First-principles data

When a two-dimensional crystal of GaS (space group R-3m, no. 166) (layer count 3) is calculated with PBE0+D3(BJ)-ATM, the IP is 6.66 eV. Experimentally, GaS (P63/mmc) has an ionisation energy of 6.5 eV. When stishovite (SiO2) is calculated with HSEsol, the theoretical minimum direct band gap is 7.232 eV. When SiO2 (P42/mnm) is measured, the optical gap is 8.75 eV (single crystal, 290 K, optical absorption threshold). When the (10-10) facet of ordered KCl0.5Br0.5 (space group R-3m, no. 166) (thickness t = 5.1 Å) is calculated with HSE06@PBE, the IP is 6.30 eV. When Se (space group C2, no. 5) is calculated with PBE+D3(BJ), the arithmetic mean of the Voigt and Reuss shear moduli is 19.03 GPa, the E_VRH is 46.43 GPa, the Hill-averaged Poisson ratio is 0.220, the isotropic aggregate V_P is 3.143 km s⁻¹, the transverse sound velocity v_t of the polycrystalline aggregate is 1.883 km s⁻¹ and the θ_D from elastic constants is 213.8 K. In the lab, Se (P3121) shows a Debye temperature of 151.7 K (0 to 4.5 K, calorimetric). In the lab, Se (amorphous) shows a Young's modulus of 10 GPa, a Poisson's ratio of 0.323, a longitudinal speed of sound of 1.83 km/s and a transverse speed of sound of 0.96 km/s (290 K). In the lab, Se (hexagonal, P3121) shows a shear modulus of 9.2 GPa (300 K, Voigt-Reuss-Hill average of measured single-crystal constants). We ran MACE-MPA-0 (machine-learned potential) on Ti2CO6 (space group C222, no. 21) (remark: doubtful: the cell and its end members may not have kept one structure) and found that its ΔE_mix vs. P6222 TiO2 and P6222 CO2 is -89.26 meV per atom. We ran HSEsol on P substituting for S (next to 1 Ca and 3 Cd) in CdHgCa2S4 (space group P3m1) (25% P) (remark: doubtful) and found that its total spin magnetic moment of the cell is 0.000 μB and its maximum spin magnetic moment on a single atom is 0.000 μB. When K5AuSb2 (space group R-3m, no. 166) is calculated with PET-OMat-S (machine-learned potential), the K_0 is 16 GPa. We ran r2SCAN0 on a neutral O vacancy (site 3 of 3) in Mg4H2O5 (space group P-3m1) (44-atom cell) and found that its theoretical E_gap (HOMO-LUMO) is 3.824 eV. When the (100) facet of ordered ReNi2Ga0.5Al0.5 (space group C2/m, no. 12) (thickness t = 10.6 Å) is calculated with DFT-r2SCAN, the work function Φ is 4.79 eV. We ran PBE+U on indium on the manganese site (In_Mn) in thortveitite-type Mn2V2O7 (1/6 substitution) (remark: not the ground state) and found that its total spin magnetic moment of the cell is 26 μB and its maximum spin magnetic moment on a single atom is 4.573 μB. We ran PET-OMAD-S (machine-learned potential) on bismuth on the tellurium site (Bi_Te) in Cd3Se2Te (space group P-3m1, no. 164) (1/4 substitution) and found that its substitution energy E_sub is 0.93 eV. When a neutral vanadium-on-tantalum antisite defect in VTaSe4 (space group P-6m2, no. 187) (24-atom supercell at -0.8% equibiaxial strain parallel to (0001), pure elements as reservoirs) is calculated with PET-OMat-S (machine-learned potential) (remark: doubtful: it includes the strain energy of another functional's geometry), the E_form is 0.20 eV. We ran DFT-PBEsol on the (11-20) facet of Al2NP (space group R-3m, no. 166) (thickness t = 4.7 Å) and found that its work function Φ is 4.80 eV. When a neutral aluminum vacancy (V_Al) (next to 3 As and 1 P) in ordered AlP0.5As0.5 (space group R3m, no. 160) (64-atom supercell under +1% (0001) biaxial strain ({111} of the parent cubic lattice)) is calculated with PBE+D3(BJ) (remark: doubtful: the moment doesn't fit the electron count, so bands are partly filled on this k-mesh), the total spin magnetic moment of the cell is 1.5 μB and the maximum spin magnetic moment on a single atom is 0.169 μB. We ran DFT-PBE on the (11-20) facet of Ti2NP (space group R-3m, no. 166) (thickness t = 7.9 Å) and found that its theoretical VBM–CBM gap is 0.00 eV. When the (10-10) facet of Sn3SeTe2 (space group P-3m1, no. 164) (thickness t = 7.6 Å) is calculated with DFT-PBEsol, the E_vac − E_CBM is 4.43 eV. When a (010) film of Ag2InSn (about 10 Å thick (on the ordered crystal's own axes), with Au for the outermost In) is calculated with DFT-PBEsol, the work function Φ is 4.44 eV. We ran LDA (VWN) on CdCl2-type CoCl2 and found that its net magnetic moment μ is 1.00 μ_B/atom. When the (11-20) facet of ZrTaCN (space group P3m1, no. 156) (thickness t = 9.4 Å) is calculated with DFT-PBE, the work function Φ is 3.67 eV. When neutral oxygen at an interstitial site (O_i) in W3GeSi5 (space group Cm, no. 8) (27-atom supercell, referenced to the pure elements) is calculated with DFT-PBE, the E_form is 1.24 eV. We ran DFT-r2SCAN on the (100) facet of SnSi2Ge3 (space group I-4m2, no. 119) (H-passivated thin film, t = 6.1 Å) and found that its film thickness t between the outermost non-hydrogen atom centers is 4.137 angstrom and its minimum interatomic distance excluding H atoms is 2.378 angstrom. When the (010) facet of HfMoP2 (space group Imm2, no. 44) (thickness t = 6.8 Å) is calculated with DFT-PBE, the surface formation energy is 2.02 J/m2. We ran DFT-PBEsol on a neutral selenium vacancy (V_Se) (3-fold site) in a sheet of Sb2Se3 (35-atom supercell) and found that its E_vac − E_CBM is 4.62 eV. We ran DFT-PBE on Mn2P (space group P-62m, no. 189) and found that its lattice constant a is 6.072 angstrom and its c is 3.258 angstrom. Experimentally, it has a = 6.074, c = 3.454 Å (Fe2P type).